tetragonal Co₅Si₄W (space group P4/mmm, No. 123) by HSE12s -> calculated band gap 0.00 eV
hexagonal MnNb₃Si₂Sn₂ (space group P-6m2, No. 187), lattice parameters set to Nb₃TiSi₂Sn₂ values by HSEsol -> calculated band gap 0.00 eV
rhombohedral Pb₂STe (space group R-3m, No. 166) by r2SCAN+rVV10 -> calculated band gap 0.85 eV
orthorhombic scandium digermanide (space group Cmcm, No. 63), (001)-plane biaxial strain: -0.8% by HISS -> calculated band gap 0.00 eV [measured: unstrained ScGe2 (Cmcm): band gap = 0 eV (a metal, no gap)]
Li3Y3Pd2PtSi3 (space group Cm), Imm2 order by DFT-PBEsol -> calculated band gap 0.71 eV
tetragonal Al₄Ti (space group I4/m, No. 87) by DFT (LDA) -> calculated band gap 0.00 eV
tetragonal Na₅O₄PTe (space group P4/nmm, No. 129), lattice parameters set to Ag₅PO₄Te values by DFT-HSE06 -> calculated band gap 4.21 eV
triclinic C₈H₂₆B₂N₄ (space group P-1, No. 2) by HISS -> calculated band gap 5.83 eV
K2ZnCdAs2 (space group P-4m2) by DFT-HSE06 -> calculated band gap 0.82 eV
monoclinic HfMnO₄ (space group P2₁/c, No. 14) by r2SCAN+rVV10 -> calculated band gap 1.32 eV
Mg2Hf2SnO8 (space group C2/m) by evGW0@r2SCAN -> calculated band gap 5.98 eV
trigonal BaCdIrZn₆ (space group P3m1, No. 156) by BLYP -> calculated band gap 0.00 eV
rhombohedral CdLaPSe (space group R-3m, No. 166), lattice parameters set to LaCdPS values by r2SCANh -> calculated band gap 1.06 eV
triclinic Cl₄GaHg (space group P-1, No. 2), at p = 4 GPa by GW (G₀W₀@r2SCAN) -> calculated band gap 4.79 eV
rhombohedral manganese orthotellurate (space group R-3, No. 148) by r2SCAN+rVV10 -> calculated band gap 0.60 eV [measured: band gap = 2.6 eV (powder, UV-vis diffuse reflectance)]
Sr2Ag2PSb (space group P-6m2), at 1.5 GPa by DFT-HSE06 -> calculated band gap 0.38 eV
MgCd2Cl6 (space group C2/m) by evGW0@r2SCAN -> calculated band gap 6.47 eV
tetragonal SiV₂ (space group I4/mmm, No. 139) by rSCAN -> calculated band gap 0.00 eV
triclinic C₈H₆N₂O₂Te₄ (space group P-1, No. 2), (010)-plane biaxial strain: +1.5% by r2SCAN-L -> calculated band gap 0.00 eV
rhombohedral Au₂C₃In₂ (space group R3m, No. 160) by WC -> calculated band gap 0.00 eV
orthorhombic HfNb₂Pd₁₅Si₃ (space group Cmmm, No. 65), uniaxial strain ∥ [010]: +1.6% by DFT-r2SCAN -> calculated band gap 0.00 eV
trigonal Mn₂NiO₈ (space group P-3, No. 147), ++− spin pattern by DFT-HSE06 -> calculated band gap 1.97 eV
tetragonal Ba₂O₆SbTl (space group P4/mmm, No. 123), 67% unlike-species pairs, P4/mmm ordering by DFT-PBEsol -> calculated band gap 0.00 eV
SnSi7 (space group I-42m) by DFT (LDA) -> calculated band gap 0.33 eV
tetragonal Br₂Cl₄Rb₂Se (space group I4/mmm, No. 139), lattice parameters set to Rb₂SCl₄Br₂ values by DFT (LDA) -> calculated band gap 2.00 eV
AlGaN2 (space group P3m1) by DFT-r2SCAN -> calculated band gap 2.89 eV
monoclinic Pt₂Si₄TiW (space group P2/m, No. 10) by DFT-PBEsol -> calculated band gap 0.00 eV
monoclinic NiSbSe₄ (space group C2/m, No. 12) by PBEsol+DMFT -> calculated band gap 0.00 eV
orthorhombic Rb₃Se₃TaTe (space group Cmc2₁, No. 36) by DFT-PBEsol -> calculated band gap 1.86 eV
orthorhombic AsGe₂La₄Ni₄P (space group Imm2, No. 44) by DFT-PBEsol -> calculated band gap 0.00 eV
orthorhombic CoFe₄Ni₂ (space group Fmm2, No. 42), (001)-plane biaxial strain: +2% by DFT-PBEsol -> calculated band gap 0.00 eV
monoclinic BGaNP (space group C2/m, No. 12) by MGGAC -> calculated band gap 1.87 eV